Calculated properties

[DFT (PBEsol)] trigonal WMoRu6 in P-3m1, no. 164: calculated energy gap = 0.00 eV
[r²SCAN+D3(BJ)] monoclinic barium diselenite (BaSe2O5) in C2/c, no. 15: calculated energy gap = 3.45 eV
[EV93] triclinic Sn3Ge3Si2C4 in P1, no. 1: calculated energy gap = 0.00 eV
[DFT-LDA] tetragonal Sc3InN4 in I4/mmm, no. 139: calculated energy gap = 0.52 eV
[HSE12] tetragonal Ra2MgF6 (100) in I4/mmm, no. 139, d_slab = 8.2 Å: calculated energy gap = 7.78 eV
[HISS] Ti2Nb2CN3 in P4/mmm, (110) surface, 6.5 Å film: calculated energy gap = 0.00 eV
[HSE12] rhombohedral hafnium(IV) nitride (Hf3N4) in R-3m, no. 166, (11-20) face, d_slab = 6.8 Å: calculated energy gap = 2.52 eV; vs expt.: bulk Hf3N4 (cubic (c-Hf3N4), I-43d): band gap 1.8 eV
[HISS] Sb3Te2Se2 in C2/m, (010) surface, 10.7 Å film: calculated energy gap = 0.00 eV
[HSEsol+SOC] trigonal Zn2InSb2 (11-20) in P-3m1, no. 164, d_slab = 4.3 Å: calculated energy gap = 0.00 eV
[r²SCAN+SOC] tetragonal Nb4W5Mo in P4/mmm, no. 123: calculated energy gap = 0.00 eV
[HISS] trigonal MgZn2O3 (11-20) in P-3m1, no. 164, d_slab = 6.0 Å: calculated energy gap = 3.04 eV; vs expt.: MgZn2O3 (alloy, P63mc): band gap 3.99 eV (film, optical transmission)
[r2SCAN meta-GGA] monoclinic V4Rh (001) in C2/m, no. 12, d_slab = 15.7 Å: calculated energy gap = 0.00 eV